Computed values

Within PBEsol0+SOC, AlGaIn3N5 (R3m) is found to have a calculated smallest direct gap of 1.871 eV.

Within DFT (r2SCAN), HgS2Sn (P3m1) (+1% uniaxial strain along [11-20]) (remark: doubtful: it relaxed to a cell whose proportions differ from the given one's by over 8%) is found to have a calculated smallest direct gap of 0.943 eV.

HgMgTe4Zn2 (P3m1) (-2% biaxial strain in the (0001) plane) was studied in hybrid DFT (HSE06), where its calculated smallest direct gap equals 1.290 eV, its E_strained − E_unstrained equals 6.707 meV per atom and its mean in-plane stress (negative in compression) equals -1.732 GPa.

CdMg2O4Zn (Cm) (+0.5% biaxial strain in the (001) plane) was studied in hybrid DFT (HSE06), where its calculated smallest direct gap equals 2.954 eV.

theta-Al2O3 (at 3 GPa) was studied in hybrid DFT (HSE06), where its calculated smallest direct gap equals 7.035 eV. In experiments on Al2O3 (α, R-3c) at ambient pressure, the band gap is 8.8 eV (direct).

Within hybrid DFT (HSE06), Fr2CaCl4 (I4/mmm) is found to have a calculated smallest direct gap of 6.168 eV.

Within PBE0-1/3, AlB2N3 (I-4m2) (at 12 GPa) is found to have a calculated smallest direct gap of 6.538 eV.

Cd2Zn2SSe3 (P3m1) was studied in DFT (r2SCAN), where its calculated smallest direct gap equals 1.378 eV.

BrCaCsI3Rb (Imm2) (on the lattice of CsRbCaClI3) was studied in DFT (PBEsol), where its calculated smallest direct gap equals 3.909 eV.

Within PBE0, HfO6Pd2 (P-31m) is found to have a calculated smallest direct gap of 3.458 eV.

Within vdW-DF-cx, Sn2PtS4Se2 (C2/m) (+0.5% biaxial strain in the (100) plane) is found to have a calculated smallest direct gap of 1.113 eV.

Within HISS, chalcopyrite As2CdSn (I-42d) (+3% uniaxial strain along [110], other dimensions held) is found to have a calculated smallest direct gap of 0.476 eV. As measured, unstrained As2CdSn (chalcopyrite, I-42d) has a band gap of 0.26 eV.

Within hybrid DFT (HSE06), Rb3NaAuICl2 (Pm) (+1.5% shear strain between [100] and [010]) is found to have a calculated smallest direct gap of 3.838 eV, an E_strained − E_unstrained of -0.005 meV per atom and a shear stress σs of 0.019 GPa.

Within evGW@r2SCAN, Cs4Sn3PbSb4 (P3m1) (-0.8% biaxial strain in the (10-10) plane) is found to have a calculated smallest direct gap of 0.405 eV.

wurtzite BP (P63mc) (+3% uniaxial strain along [11-20]) was studied in DFT (LDA), where its calculated smallest direct gap equals 2.399 eV. As measured, BP (F-43m) has a smallest direct gap of 4.25 eV (film, photo- and electroreflectance).

2H-WSe2 (P63/mmc) was studied in HSE06+D3(BJ), where its calculated smallest direct gap equals 1.939 eV. Experiment gives it a smallest direct gap of 1.69 eV (0 K, reflectance of the A exciton).

Tl2HgSiSe4 (I-42m) (+2.4% shear strain between [110] and [001]) was studied in DFT (PBEsol), where its calculated smallest direct gap equals 0.639 eV.

Within HISS, MoS5Se3W3 (P3m1) is found to have a calculated smallest direct gap of 1.523 eV.

Within DD-r2SCANH, NOF (P212121) is found to have a calculated smallest direct gap of 7.065 eV.

Ag2CuNbTe4 (P-42m) was studied in WC, where its calculated smallest direct gap equals 1.371 eV.

Within hybrid DFT (HSE06), Bi2HfMgO6 (R3) (+3% shear strain between [11-20] and [0001]) is found to have a calculated smallest direct gap of 4.461 eV, an E_strained − E_unstrained of 1.162 meV per atom and a shear stress σs of 0.869 GPa.

Within hybrid DFT (HSE06), Cd2Pb2S3Te (Cm) (-0.8% uniaxial strain along [010]) is found to have a calculated smallest direct gap of 1.670 eV, an E_strained − E_unstrained of 0.397 meV per atom and a tension-positive uniaxial stress of -0.611 GPa.

Within hybrid DFT (HSE06), chalcopyrite CuGaSe2 (I-42d) (+2.25% biaxial strain in the (110) plane) is found to have a calculated smallest direct gap of 1.240 eV, an E_strained − E_unstrained of 8.604 meV per atom and a mean in-plane stress (negative in compression) of 2.706 GPa. When unstrained CuGaSe2 (chalcopyrite, I-42d) is measured, the band gap is 1.66 eV.

wolframite-type InO4V (+3% biaxial strain in the (001) plane) was studied in DD-RSH-CAM, where its calculated smallest direct gap equals 3.960 eV.